Simulation summary

hexagonal TaWCo$_6$ (P$\bar{6}$m2)
functional: PET-OMat-S (machine-learned potential)
remark: without LO-TO splitting
top zone-centre optical mode: 289 cm^-1

rhombohedral MgHgSe$_2$ (R3m)
functional: DFT (PBE)
remark: without LO-TO splitting
top zone-centre optical mode: 258 cm^-1

tetragonal IrO$_2$ (P4$_2$/mnm)
functional: MACE-MPA-0 (machine-learned potential)
remark: without LO-TO splitting
top zone-centre optical mode: 661 cm^-1
lab value: highest zone-centre phonon = 752 cm⁻¹ (rutile, A1g, highest of Raman-active modes only, Raman scattering)

AlB2-type TaB$_2$ (P6/mmm)
functional: DFT (PBEsol)
remark: without LO-TO splitting
top zone-centre optical mode: 823 cm^-1

trigonal AgNiAl$_3$ (P3m1)
functional: DFT (PBEsol)
remark: without LO-TO splitting
top zone-centre optical mode: 373 cm^-1

trigonal ScYGaN$_3$ (P3m1)
functional: DFT (PBEsol)
remark: without LO-TO splitting
top zone-centre optical mode: 613 cm^-1

orthorhombic WTiCSi (Pmm2)
functional: DFT (PBEsol)
remark: without LO-TO splitting
top zone-centre optical mode: 643 cm^-1

HfZn3 (Fm-3m)
functional: DFT-LDA
remark: without LO-TO splitting
top zone-centre optical mode: 216 cm^-1

hexagonal TaNb$_2$CN$_2$ (P$\bar{6}$m2)
functional: DFT (PBEsol)
remark: without LO-TO splitting
top zone-centre optical mode: 675 cm^-1

argutite (GeO$_2$), ε$_{biax}$ = -3.6% in the (001) plane, all other strains zero
functional: rigid-ion Morse (force field)
remark: without LO-TO splitting
top zone-centre optical mode: 1091 cm^-1
lab value: unstrained GeO2 (rutile, P42/mnm): highest zone-centre phonon = 870 cm⁻¹ (B2g Raman)

TaRuCo2 (P4/mmm)
functional: DFT (PBE)
remark: without LO-TO splitting
top zone-centre optical mode: 230 cm^-1

hexagonal CaPt$_5$ (P6/mmm)
functional: PET-OMAD-S (machine-learned potential)
remark: without LO-TO splitting
top zone-centre optical mode: 237 cm^-1

C15 ZrW$_2$
functional: EAM (force field)
remark: without LO-TO splitting
top zone-centre optical mode: 260 cm^-1

hexagonal HfTiN$_2$ (P$\bar{6}$m2)
functional: r2SCAN meta-GGA
remark: without LO-TO splitting
top zone-centre optical mode: 674 cm^-1

rhombohedral ZrHfC (R3m)
functional: DFT (PBEsol)
remark: without LO-TO splitting
top zone-centre optical mode: 590 cm^-1

tetragonal ScCu$_2$ (I4/mmm)
functional: PET-OMAD-S (machine-learned potential)
remark: without LO-TO splitting
top zone-centre optical mode: 266 cm^-1

hexagonal CdSe (P6$_3$/mmc)
functional: PET-OMAD-S (machine-learned potential)
remark: without LO-TO splitting
top zone-centre optical mode: 159 cm^-1

B3NP2 (Imm2)
functional: DFT (PBEsol)
remark: without LO-TO splitting
top zone-centre optical mode: 973 cm^-1

hexagonal Zr$_2$RuSi (P6$_3$/mmc)
functional: r2SCAN meta-GGA
remark: without LO-TO splitting
top zone-centre optical mode: 386 cm^-1

tetragonal Rh$_3$Ag (P4/mmm)
functional: DFT (PBE)
remark: without LO-TO splitting
top zone-centre optical mode: 236 cm^-1

tetragonal CaRh$_2$Ge$_2$ (I4/mmm)
functional: PET-OMAD-S (machine-learned potential)
remark: without LO-TO splitting
top zone-centre optical mode: 263 cm^-1

α-Mg$_3$Bi$_2$ (P$\bar{3}$m1)
functional: DFT (PBEsol)
remark: without LO-TO splitting
top zone-centre optical mode: 231 cm^-1

Mo3Ni (Pm-3m)
functional: r2SCAN meta-GGA
remark: without LO-TO splitting
top zone-centre optical mode: 267 cm^-1

cubic BaF2 (Fm-3m), +3% uniaxial strain along [110]
functional: DFT (PBEsol)
remark: without LO-TO splitting
top zone-centre optical mode: 245 cm^-1
lab value: unstrained BaF2 (fluorite, Fm-3m): highest zone-centre phonon = 240.9 cm⁻¹ (single crystal, 300 K, Raman spectroscopy)

B3 BeSe
functional: DFT-LDA
remark: without LO-TO splitting
top zone-centre optical mode: 520 cm^-1
lab value: BeSe (F-43m): highest zone-centre phonon = 501 cm⁻¹ (film, Raman scattering)

hcp Mg
functional: DFT (PBEsol)
remark: without LO-TO splitting
top zone-centre optical mode: 259 cm^-1
lab value: highest zone-centre phonon = 7.23 THz (hcp, 290 K, Γ3+ mode, from force-constant fit to measured phonon data)

rhombohedral TiSiC$_2$ (R3m), +2% (0001) biaxial strain
functional: DFT (PBEsol)
remark: without LO-TO splitting
top zone-centre optical mode: 739 cm^-1

3C-SiC (F-43m), +0.5% biaxial strain in the (001) plane
functional: DFT (PBEsol)
remark: without LO-TO splitting
top zone-centre optical mode: 783 cm^-1
lab value: unstrained SiC (3C (zinc blende), F-43m): highest zone-centre phonon = 797.5 cm⁻¹ (292 K, FTIR reflectance)

cubic Li$_2$RhIn (F$\bar{4}$3m)
functional: DFT (PBEsol)
remark: without LO-TO splitting
top zone-centre optical mode: 395 cm^-1

cubic perovskite BaSnO$_3$
functional: DFT (PBE)
remark: without LO-TO splitting
top zone-centre optical mode: 581 cm^-1
lab value: highest zone-centre phonon = 723 cm⁻¹ (cubic perovskite, single crystal, LO3 mode, flux-grown, far-IR spectroscopy)

Cu3Au-type NbIr$_3$
functional: DFT (PBEsol)
remark: without LO-TO splitting
top zone-centre optical mode: 172 cm^-1

antiperovskite Sc3InN (Pm-3m)
functional: PET-OMAD-S (machine-learned potential)
remark: without LO-TO splitting
top zone-centre optical mode: 480 cm^-1